Calculated properties

Within r2SCAN+D3(BJ), Sb₄SeTe₅ [P1] (biaxially strained by +3% in the (100) plane) is found to have a longest distance from Sb to its first shell of neighbours of 3.299 Å and a strain normal to the (100) plane of -1.339 %.

Within SevenNet-l3i5 (machine-learned potential), CoPt₃Cu₃ [Imm2] (biaxially strained by +2.25% in the (001) plane, cell otherwise fixed) is found to have an energy relative to the unstrained cell of 16.47 meV/atom and a mean in-plane stress, positive in tension of 8.131 GPa.

Within PET-OMat-S (machine-learned potential), HfSiC₂ [P3m1] is found to have a shear modulus (Hill average) of 48.21 GPa, a Young's modulus (Hill average) of 131.5 GPa, an elastic constant C11 of 272.1 GPa, an elastic constant C12 of 100.3 GPa, an elastic constant C13 of 91.48 GPa and an elastic constant C33 of 347.1 GPa.

Within PBEsol, Ti2NbTaSi4 [Pmmm] is found to have a density of states within about 0.2 eV of the Fermi level of 0.538 states/eV per atom.

Within MACE-MPA-0 (machine-learned potential), Ti₄VCN₄ [R3m] (+0.5% strain applied along the [0001] axis) is found to have a volume of 9.5 Å³ per atom.

Within PET-OMat-S (machine-learned potential), Cd₂BeS₂Se [P3m1] is found to have a volume of 23.2 Å³ per atom.

Experiment gives Mn5Sn3 (hexagonal NiIn type, P63/mmc) a saturation moment per atom of 0.769 μB. Mn₅Sn₃ [P6₃/mcm] was studied in PBEsol, where its net moment equals 1.88 μB per atom.

An atomically thin sheet of WMoS₄ (εxx = +1.5%, other strain components zero, x ∥ shortest lattice vector) was studied in HSE06, where its calculated smallest direct gap equals 2.141 eV.

Within LDA, Ga4Al2N3P3 [P3m1] (at 3 GPa) is found to have a volume of 14.7 Å³ per atom.

CaZnC2O6 [R-3] was studied in PBE (remark: doubtful: it includes the strain energy of another functional's geometry), where its energy of formation equals -1.85 eV per atom.

Within HSE06@PBE, InAl₂N₃ [P3m1] (-1% strain applied along the [11̄00] axis) is found to have a calculated smallest direct gap of 1.592 eV.

Sn₂S₃O₁₂ [R3̄] (biaxially strained by -3% in the (0001) plane, cell otherwise fixed) was studied in rev-vdW-DF2, where its mean distance to the nearest neighbour equals 1.571 Å, its shortest distance from S to its first shell of neighbours equals 1.454 Å and its longest distance from S to its first shell of neighbours equals 1.528 Å.

Hf₂TiN₃ [I4/mmm] was studied in TPSS, where its density of states within about 0.2 eV of the Fermi level equals 0.335 states/eV per atom.

In the lab, LuTaO4 (P2/c) shows a volume of 11.92 Å³/atom (diffraction). Within revPBE, LuTaO₄ [P4̄m2] is found to have a volume of 11.7 Å³ per atom.

Within SevenNet-0 (machine-learned potential), MnCr₂O₄ [F4̄3m] (biaxially strained by +2% in the (001) plane, cell otherwise fixed) is found to have an energy relative to the unstrained cell of 7.845 meV/atom and a mean in-plane stress, positive in tension of 5.343 GPa.

Within PBE, Zr₁₀Al₃Sb₃ [P6̄2m] (biaxially strained by +2.4% in the (0001) plane) is found to have a density of states within about 0.4 eV of the Fermi level of 0.666 states/eV per atom, an energy relative to the unstrained cell of 19.99 meV/atom and a mean in-plane stress, positive in tension of 5.853 GPa.

Within AM05, BeCd₂HgTe₄ [Pm] (biaxially strained by -1.5% in the (010) plane) is found to have a mean electron mass of 0.07 electron masses.

Fe₃Ni₆GeSi₂ [P3̄m1] was studied in MACE-MPA-0 (machine-learned potential) (remark: without LO-TO splitting), where its top optical phonon equals 277 cm⁻¹.

Within EAM (force field), FePtPd₆ [P4/mmm] is found to have a bulk modulus of 201 GPa.

Pb2Si4C3Ge3 [P3m1] was studied in rev-vdW-DF2, where its density of states within about 0.4 eV of the Fermi level equals 0.211 states/eV per atom.

Within r²SCAN, NiB [P6₃/mmc] (biaxially strained by +3% in the (0001) plane) is found to have a lowest optical phonon at the zone centre (negative if imaginary) of 190.4 cm⁻¹.

Ge3SiC2 [P3m1] was studied in r2SCAN+rVV10, where its energy of formation equals 0.43 eV per atom.

Within PBE, BaB₆ [Pm3̄m] (remark: without LO-TO splitting) is found to have a top optical phonon of 1095 cm⁻¹.

Measurements on PbTiO3 (P4mm) find a volume of 12.68 Å³/atom (298 K, diffraction). cubic perovskite PbTiO₃ was studied in SCAN, where its volume equals 12.1 Å³ per atom.

Hf2NiCu [Amm2] (+0.8% biaxial strain in the (010) plane) was studied in WC, where its calculated band gap equals 0.00 eV.

In experiments on unstrained SiC (P63mc), the volume is 10.34 Å³/atom (diffraction). 2H-SiC [P63mc] (-2% uniaxial strain along [1-100]) was studied in GFN1-xTB (tight binding), where its volume equals 11.2 Å³ per atom.

Ta₃NbC₄ [C2/m] (46% unlike-species pairs, C2/m ordering) was studied in PBE, where its volume equals 11.2 Å³ per atom.

WMoSe4 [P-6m2] was studied in PBE+D3(BJ), where its density equals 8.318 g/cm³, its mean distance to the nearest neighbour equals 2.532 Å, its lattice constant a equals 3.280 Å, its lattice constant c equals 12.77 Å and its mean distance from the Se site to its 3 nearest neighbours equals 2.532 Å.

Within PBEsol, CrB₄ [Immm] is found to have a lowest optical phonon at the zone centre (negative if imaginary) of 400.9 cm⁻¹.

MAX-phase Ti₂CGe (+1% strain applied along the [0001] axis) was studied in r²SCAN (remark: doubtful), where its density of states within about 0.2 eV of the Fermi level equals 0.396 states/eV per atom.

Pt₇Si₄ [P6̄m2] was studied in PW91, where its density of states within about 0.4 eV of the Fermi level equals 0.405 states/eV per atom.

Within MACE-MPA-0 (machine-learned potential), CoVN₂ [R3̄m] is found to have a shear modulus (Hill average) of 39.95 GPa, a Young's modulus (Hill average) of 112.2 GPa, an elastic constant C11 of 243.9 GPa, an elastic constant C12 of 203.6 GPa, an elastic constant C13 of 144.3 GPa and an elastic constant C33 of 286.4 GPa.